According to GGA-PBEsol, the Ba_Sr defect in SrSiO3 (strontium metasilicate) (Pm-3m, no. 221) (on 1 of 8 sublattice sites) has a theoretical maximum bandgap in the neighbourhood of the Fermi energy of 2.790 eV and a theoretical electronic gap between occupied and empty levels of 2.790 eV.
At the RS-DDH level, Na4Ag2SbBi (Amm2, no. 38) shows a theoretical maximum bandgap in the neighbourhood of the Fermi energy of 0.923 eV and a theoretical electronic gap between occupied and empty levels of 0.923 eV.
According to HSE, the P_S defect in NaCNS (Pnma, no. 62) (on 1 of 8 sublattice sites) has a theoretical maximum bandgap in the neighbourhood of the Fermi energy of 2.825 eV, a theoretical electronic gap between occupied and empty levels of 1.489 eV, a net spin magnetic moment per cell of 1 μB and a maximum site-projected spin moment of 0.203 μB.
At the sX-LDA level, Cd5ZnS4Te2 (P3m1) shows a theoretical maximum bandgap in the neighbourhood of the Fermi energy of 0.279 eV and a theoretical electronic gap between occupied and empty levels of 0.279 eV.
At the GGA-PBEsol level, Ru substituting for Hf in HfGeO4 (I41/a) (25% Ru) (remark: doubtful) shows a theoretical maximum bandgap in the neighbourhood of the Fermi energy of 0.677 eV.
When SrY2O4 (Pnma) is measured, the band gap is 6.1 eV (vacuum-ultraviolet reflectance). At the HSE level, SrY2O4 (strontium yttrium oxide) (Fd-3m, no. 227) shows a theoretical maximum bandgap in the neighbourhood of the Fermi energy of 5.303 eV and a theoretical electronic gap between occupied and empty levels of 5.303 eV.
When undoped CuInS2 (chalcopyrite, I-42d) is measured, the band gap is 1.53 eV (300 K). According to mTASK, the Pb_In defect in CuAu-type copper indium sulfide (on 1 of 8 sublattice sites) has a theoretical maximum bandgap in the neighbourhood of the Fermi energy of 1.250 eV and a theoretical electronic gap between occupied and empty levels of 0.000 eV.
According to r²SCAN+D3(BJ), the Si_Ga defect in GaPSe4 (P-42c, no. 112) (on 1 of 4 sublattice sites) has a theoretical maximum bandgap in the neighbourhood of the Fermi energy of 1.524 eV and a theoretical electronic gap between occupied and empty levels of 0.000 eV.
In experiments on undoped Cu2ZnSiTe4 (tetragonal, I-42m), the band gap is 1.47 eV. At the r²SCAN+rVV10 level, the Co_Zn defect in stannite Cu2ZnSiTe4 (on 1 of 4 sublattice sites) shows a theoretical maximum bandgap in the neighbourhood of the Fermi energy of 0.230 eV and a theoretical electronic gap between occupied and empty levels of 0.230 eV.
According to DD-r²SCANH, a neutral Zr vacancy (4-fold site) in Zr3PbO8 (I-42m) (24-atom cell) has a theoretical maximum bandgap in the neighbourhood of the Fermi energy of 2.893 eV, a theoretical electronic gap between occupied and empty levels of 2.893 eV, a net spin magnetic moment per cell of 4 μB and a maximum site-projected spin moment of 0.863 μB.
According to HSE, ordered W0.25Mo0.75Se0.5Te1.5 (Cm, no. 8) has a theoretical maximum bandgap in the neighbourhood of the Fermi energy of 0.960 eV and a theoretical electronic gap between occupied and empty levels of 0.960 eV.
According to HSE, Hg substituting for Ag in YAgS2 (P2/m) (1 in 8) (remark: doubtful: the run may have ended in a false, metastable or unconverged electronic or spin state) has a theoretical maximum bandgap in the neighbourhood of the Fermi energy of 1.499 eV, a theoretical electronic gap between occupied and empty levels of 0.000 eV, a net spin magnetic moment per cell of 0.000 μB and a maximum site-projected spin moment of 0.000 μB.
According to HISS+SOC, CaBiBS4 (P-1, no. 2) has a theoretical maximum bandgap in the neighbourhood of the Fermi energy of 2.684 eV and a theoretical electronic gap between occupied and empty levels of 2.684 eV.
Experimentally, undoped MoO3 (orthorhombic alpha-MoO3, Pnma) has a band gap of 3.2 eV. At the HSE level, the La_Mo defect (site 2 of 2) in beta′-molybdenum trioxide (on 1 of 8 sublattice sites) (remark: doubtful) shows a theoretical maximum bandgap in the neighbourhood of the Fermi energy of 1.753 eV.
According to HSE12s, the N_S defect (site 2 of 3) in a sheet of HfPt2S3Se3 (on 1 of 9 sublattice sites) has a theoretical maximum bandgap in the neighbourhood of the Fermi energy of 1.079 eV, a theoretical electronic gap between occupied and empty levels of 1.079 eV, a net spin magnetic moment per cell of 1 μB and a maximum site-projected spin moment of 0.778 μB.
According to SCAN0, the V_Po⁰ defect in zinc-blende ZnPo (simulation box of 32 atoms) has a theoretical maximum bandgap in the neighbourhood of the Fermi energy of 1.736 eV and a theoretical electronic gap between occupied and empty levels of 1.736 eV.
At the B3PW91 level, MoIn2SbO8 (Cmmm, no. 65) (remark: not the ground state) shows a theoretical maximum bandgap in the neighbourhood of the Fermi energy of 2.271 eV, a theoretical electronic gap between occupied and empty levels of 2.271 eV and a maximum site-projected spin moment of 0.872 μB.
At the HISS level, the Nb_Sn defect in SnSb2Te4 (R-3m, no. 166) (on 1 of 4 sublattice sites) shows a theoretical maximum bandgap in the neighbourhood of the Fermi energy of 0.461 eV, a theoretical electronic gap between occupied and empty levels of 0.461 eV, a net spin magnetic moment per cell of 3 μB and a maximum site-projected spin moment of 2.240 μB.
At the HSE level, the O_P defect (site 3 of 3) in Al3NP2 (P-4m2, no. 115) (on 1 of 16 sublattice sites) shows a theoretical maximum bandgap in the neighbourhood of the Fermi energy of 0.610 eV and a theoretical electronic gap between occupied and empty levels of 0.000 eV.
At the HISS level, the Nb_Ti defect in ordered Hf0.5Zr0.25Ti0.25O2 (P-42m, no. 111) (on 1 of 4 sublattice sites) shows a theoretical maximum bandgap in the neighbourhood of the Fermi energy of 3.163 eV, a theoretical electronic gap between occupied and empty levels of 2.769 eV, a net spin magnetic moment per cell of 1 μB and a maximum site-projected spin moment of 0.568 μB.
At the DD-RSH-CAM level, the O_i⁰ defect in ordered Cd0.5Zn0.5S (P-4m2, no. 115) (simulation box of 32 atoms) shows a theoretical maximum bandgap in the neighbourhood of the Fermi energy of 2.949 eV and a theoretical electronic gap between occupied and empty levels of 2.949 eV.
When Pb3O4 (P42/mbc) is measured, the band gap is 2.1 eV (n-type). At the LDA level, minium (red lead) shows a theoretical maximum bandgap in the neighbourhood of the Fermi energy of 1.112 eV and a theoretical electronic gap between occupied and empty levels of 1.112 eV.
Measurements on undoped YVO4 (I41/amd) find a band gap of 3.7 eV (host lattice of activated phosphor). At the HSEsol level, the Se_O defect in scheelite-type yttrium orthovanadate (I41/a, no. 88) (on 1 of 16 sublattice sites) shows a theoretical maximum bandgap in the neighbourhood of the Fermi energy of 2.415 eV and a theoretical electronic gap between occupied and empty levels of 2.415 eV.
According to r²SCAN, the Cd_Mg⁰ defect in ordered Mg0.5Cd1.5SnO4 (Pm, no. 6) (simulation box of 56 atoms) has a theoretical maximum bandgap in the neighbourhood of the Fermi energy of 1.503 eV and a theoretical electronic gap between occupied and empty levels of 1.503 eV.
At the mBJ level, a neutral Zn vacancy in Mg3ZnO4 (P-43m) (32-atom cell) shows a theoretical maximum bandgap in the neighbourhood of the Fermi energy of 3.491 eV and a theoretical electronic gap between occupied and empty levels of 0.000 eV.
Measurements on Sr2Mn2O5 (Pbam) find an ordered moment of 3.44 μB (for Mn, 20 K, neutron powder diffraction). According to HSE, Sr2Mn2O5 (Pbam, no. 55) (remark: not the ground state) has a theoretical maximum bandgap in the neighbourhood of the Fermi energy of 1.662 eV, a theoretical electronic gap between occupied and empty levels of 1.662 eV and a maximum site-projected spin moment of 3.395 μB.
At the r²SCAN level, the V_Cl⁰ defect (site 2 of 3) in TlZnCl3 (Cc, no. 9) (simulation box of 30 atoms) shows a theoretical maximum bandgap in the neighbourhood of the Fermi energy of 1.954 eV and a theoretical electronic gap between occupied and empty levels of 1.068 eV.
At the HISS+SOC level, AgAuS2 (P21/c, no. 14) shows a theoretical maximum bandgap in the neighbourhood of the Fermi energy of 1.238 eV and a theoretical electronic gap between occupied and empty levels of 1.238 eV.
When SnO2 (phase not stated) is measured, the band gap is 3.5 eV (approximate value, undoped n-type). At the HSEsol level, the V_Sn⁰ defect (site 2 of 2) in SnO2 (tin dioxide) (Pnma, no. 62) (simulation box of 48 atoms) (remark: doubtful) shows a theoretical maximum bandgap in the neighbourhood of the Fermi energy of 1.198 eV.
According to HSE, a neutral Tl-on-Te antisite in Tl5Te2Br (I4/mcm) (32-atom cell) has a theoretical maximum bandgap in the neighbourhood of the Fermi energy of 0.566 eV and a theoretical electronic gap between occupied and empty levels of 0.000 eV.
According to r²SCAN, the Bi_Se defect in a sheet of ordered GaSe0.5S0.5 (on 1 of 8 sublattice sites) has a theoretical maximum bandgap in the neighbourhood of the Fermi energy of 1.458 eV and a theoretical electronic gap between occupied and empty levels of 0.302 eV.
According to LDA, a 2D slab of Hf2ZrSe6 has a theoretical maximum bandgap in the neighbourhood of the Fermi energy of 0.521 eV and a theoretical electronic gap between occupied and empty levels of 0.521 eV.